Compound & Symmetry & System & lab value & Functional & Remark & Formation energy per atom [eV per atom] \\
\hline
Cd3SnZnSe5 & R3m & - & - & DFT (r2SCAN) & - & -0.56 \\
ordered Hg0.4Zn0.6S0.8Se0.2 & I-4m2 & - & - & DFT-PBEsol & - & -0.51 \\
MgGeTe2 & P4/mmm & - & - & PET-OMAD-S (machine-learned potential) & - & -0.47 \\
URhSb & F-43m & - & - & DFT (r2SCAN) & - & -0.73 \\
K2Al2Se3S & Pm & - & - & DFT (r2SCAN) & - & -1.34 \\
Hf3Ta5N8 & Amm2 & - & - & WC & - & -1.69 \\
WMoRuCu & Pmm2 & - & - & hybrid DFT (HSE06) & doubtful: it includes the strain energy of another functional's geometry & 0.23 \\
SrCaNi8Sn4 & I422 & - & - & WC & doubtful: it includes the strain energy of another functional's geometry & -0.37 \\
Mg2Al & Cmcm & - & - & DFT (r2SCAN) & - & 0.04 \\
SnSc2Se4 & R-3m & - & - & hybrid DFT (HSE06) & doubtful: it includes the strain energy of another functional's geometry & -1.43 \\
Hf2TiSe4Te2 & Cm & - & - & rev-vdW-DF2 & - & -1.10 \\
ScTi2B6 & P6/mmm & - & - & DFT (LDA) & doubtful: it includes the strain energy of another functional's geometry & -1.06 \\
In2CN2O2 & P63/mmc & - & - & GAM & - & -0.57 \\
NaHf2N3 & P-3m1 & - & - & DFT (r2SCAN) & - & -1.76 \\
MgLa2SiSe6 & R-3 & - & - & DFT (LDA) & - & -1.27 \\
FeCoPtPd & Pmmm & - & - & DFT (r2SCAN) & doubtful: it includes the strain energy of another functional's geometry & -0.19 \\
Ta4VTi5 & P4/mmm & - & - & MACE-MPA-0 (machine-learned potential) & - & 0.10 \\
ordered K0.5Rb2.5AuBr2 & C2/m & - & - & DFT (LDA) & doubtful: it includes the strain energy of another functional's geometry & -1.30 \\
Zn2La & Fd-3m & - & Zn2La (Imma): formation enthalpy -101 kJ/mol (give or take 0.061, at 298 K, by solution calorimetry in tin) & DFT-PBEsol & - & -0.32 \\
Zr5VC6 & C2/m & - & - & OFR2 & doubtful: it includes the strain energy of another functional's geometry & -0.91 \\
NaBe2Zn2P3 & R3m & R3m order with 67% unlike pairs & - & PET-OMat-S+D3(BJ) (machine-learned potential) & - & -0.25 \\
Hf2ZrNi4Ge2Si2 & Immm & - & - & BEEF-vdW & - & -0.78 \\
Mg3Se2Te & P3m1 & - & - & MS2 & doubtful: it includes the strain energy of another functional's geometry & -1.20 \\
Pb2LaNbO6 & C2/m & - & - & DFT-PBEsol & - & -2.33 \\
Cs2VI5Br & I4mm & - & - & hybrid DFT (HSE06) & - & -1.24 \\
MoGa & I41/amd & - & - & DFT-PBEsol & - & 0.12 \\
Co3AlCu2 & Amm2 & - & - & DFT (r2SCAN) & doubtful: it includes the strain energy of another functional's geometry & -0.05 \\
Ag8Tl & I4/mmm & - & - & PET-MAD-S 1.6 (machine-learned potential) & - & 0.05 \\
NbRh2Zn & I4/mmm & - & - & PET-OMat-S (machine-learned potential) & - & -0.51 \\
W2S3Se & P3m1 & - & - & vdW-DF-cx & doubtful: it includes the strain energy of another functional's geometry & -0.88 \\
Sc6PtSe2 & P-62m & - & - & r²SCAN+SOC & - & -1.09 \\
LaCoRhPt3 & Imma & - & - & DFT-PBEsol & not the ground state & -0.52 \\